| Formula | Symmetry | System | Method | Remark | Result | experiment |
|---|---|---|---|---|---|---|
| NbZr$_{3}$Hf$_{2}$N$_{6}$ | P3m1 | - | PET-OMAD-S (machine-learned potential) | - | elastic constant C$_{44}$ 134.5 GPa; isotropic Poisson ratio (VRH) 0.254; v$_{L}$ (polycrystal) 6.668 km s⁻¹; polycrystalline transverse sound velocity 3.829 km s⁻¹; Debye characteristic temperature from elastic data 563.2 K | - |
| Ti$_{3}$WSi$_{2}$Ge$_{2}$ | Pm | - | rSCAN | - | DOS within ~0.2 eV of E$_{F}$ 0.484 states/eV per atom | - |
| Nb2CoNi | Pmmm | - | PET-OMat-S (machine-learned potential) | - | bulk modulus 189 GPa | - |
| WP | P-6m2 | at 2.5 GPa | GGA-PBEsol | - | V/N 14 Å^3/atom | WP (Pnma) at ambient pressure: volume 14.39 Å³/atom (diffraction) |
| Ge$_{5}$SnN$_{8}$ | Pm | +1% biaxial strain in the (100) plane, other dimensions held | GGA-PBE | - | mean nearest-neighbour distance 1.877 angstrom; shortest Sn–neighbor distance in the first coordination shell 1.990 angstrom; distance from Sn to its farthest first-shell neighbor 2.051 angstrom | - |
| TiSn2Se6 | C2/m | -1.5% uniaxial strain along [010] | PBE+D3(BJ) | - | V/N 24 Å^3/atom | - |
| Ge$_{2}$Si$_{5}$C$_{5}$ | Cm | at 1.5 GPa | r²SCAN | doubtful | DOS within ~0.4 eV of E$_{F}$ 0.104 states/eV per atom | - |
| SnSi$_{3}$C$_{4}$ | P3m1 | - | GGA-PBEsol | - | elastic constant C$_{33}$ 473.8 GPa; elastic constant C$_{44}$ 119.3 GPa | - |
| Ga$_{4}$PAs$_{2}$Sb | P1 | P1 order with 60% unlike pairs | GGA-PBEsol | - | density ρ 5.163 g/cm3; mean nearest-neighbour distance 2.427 angstrom; a-axis lattice constant 6.995 angstrom; unit cell dimension b 8.090 angstrom; lattice constant c 8.091 angstrom | - |
| Co$_{3}$Cu | P$\bar{6}$m2 | +3.38% shear strain between [1-100] and [0001] | r²SCAN | - | theoretical electronic band gap 0.0 eV | - |
| InGaTe2 | I222 | +2.25% uniaxial strain along [100], other dimensions held | GGA-PBE | - | ΔE vs. the undeformed cell 2.333 meV atom⁻¹; longitudinal stress in uniaxial tension (+) or compression (−) 1.196 GPa | - |
| Li$_{3}$Mn$_{2}$La | P6/mmm | +1.2% uniaxial strain along [1-100] | PET-OMat-S (machine-learned potential) | - | ΔE vs. the undeformed cell 0.238 meV atom⁻¹; longitudinal stress in uniaxial tension (+) or compression (−) 0.281 GPa | - |
| NbTaTe$_{4}$ | - | sheet | GGA-PBEsol | - | a-axis lattice constant 3.627 angstrom; unit cell dimension b 6.328 angstrom; mean nearest-neighbour distance 2.777 angstrom; height difference Δz between the highest and lowest atoms 3.753 angstrom | - |
| β-TeO$_{3}$ | - | +1.12% shear strain between [0001] and [11-20] | HSE06+D3(BJ) | - | theoretical electronic band gap 2.8 eV | unstrained TeO3 (R-3c): optical gap 3.1 eV (at an unstated temperature, by diffuse reflectance) |
| wurtzite InAs | - | - | GGA-PBEsol | - | V/N 28 Å^3/atom | InAs (F-43m): volume 27.79 Å³/atom (diffraction) |
| Al$_{4}$Cu$_{11}$Ag | P$\bar{4}$m2 | at 3 GPa | MACE-MPA-0 (machine-learned potential) | - | V/N 13 Å^3/atom | - |